At the HSE06 hybrid DFT level, the In3As2Sb (11-20) surface (P3m1) (4.4 Å film) shows a computed band gap of 1.98 eV.
According to DFT (PBE), CdSbS2Br (C2/m) has a computed band gap of 1.52 eV.
At the DFT-LDA level, the CuPt (110) surface (P4/mmm) (5.9 Å film) shows a computed band gap of 0.00 eV.
At the DFT-LDA level, a two-dimensional structure of InCr3O4Cl4 shows a computed band gap of 0.51 eV.
According to LDA (VWN), a (110) film of MnSb4 (about 8 Å thick, with Bi for the outermost Sb) has a computed band gap of 0.00 eV.
According to HSE06 hybrid DFT, a thin (010)-oriented layer of SiO2 (about 9 Å thick) has a computed band gap of 3.23 eV.
According to LAK, the diamond-cubic Ge (001) surface (Fd-3m) (8.5 Å film, hydrogen-capped) has a computed band gap of 1.88 eV.
According to DFT (PBEsol), the (11-20) surface of SiC (P-6m2) (6.2 Å film) has a computed band gap of 0.75 eV. In experiments on bulk SiC (4H, P63mc), the band gap is 3.26 eV (indirect).
According to optB88-vdW, the (010) surface of ZrTiSi4 (P21/m) (5.4 Å film) has a computed band gap of 0.00 eV.
According to HSE06@PBE, the HfZrO4 (010) surface (P2_1/m) (5.4 Å film) has a computed band gap of 5.00 eV.
At the DFT (PBEsol) level, the (100) surface of Ge3Si (C2/m) (13.0 Å film, hydrogen-capped) shows a computed band gap of 0.65 eV.
According to HSE06@PBE, AlBN2 (Cm) has a computed band gap of 3.67 eV.
At the AM05 level, the (10-10) surface of TaN (P63/mmc) (10.2 Å film) shows a computed band gap of 0.00 eV. Experimentally, bulk TaN (ε, hexagonal, P-62m) has a band gap of 0 eV (a metal, no gap).
At the HSE06 hybrid DFT level, a two-dimensional structure of InSe shows a computed band gap of 2.53 eV.
According to HSE06@PBE, the (110) surface of CaSO4 (F-43m) (9.0 Å film) has a computed band gap of 5.79 eV.
At the HSE06@PBE level, the NbNO (110) surface (I4_1md) (9.7 Å film) shows a computed band gap of 3.05 eV. Experiment gives NbNO (P21/c) a band gap of 2.1 eV (film).
At the DFT (PBE) level, the In3Ga2PAs4 (100) surface (Imm2) (4.2 Å film) shows a computed band gap of 1.19 eV.
According to HSE06@PBE, Ga6P5N (P31m) has a computed band gap of 1.48 eV.
At the WC level, Na2TaNbO6 (R-3) shows a computed band gap of 2.10 eV.
At the RPBE level, the (100) surface of In2GaP3 (I-4m2) (4.0 Å film) shows a computed band gap of 1.60 eV.
At the HSE06@PBE level, Re3Te2Se2Br (P-1) shows a computed band gap of 1.19 eV.
At the PBE0@PBE level, SnPb2SiO8 (P2) shows a computed band gap of 2.17 eV.
According to DFT (PBE), rock-salt GaN (Fm-3m) has a computed band gap of 0.62 eV. In the lab, GaN (phase not stated) shows a band gap of 3.4 eV (direct, approximate).
According to DFT (PBEsol), a thin (11-20)-oriented layer of HfWC (about 8 Å thick, with Ta for the outermost Hf) has a computed band gap of 0.00 eV.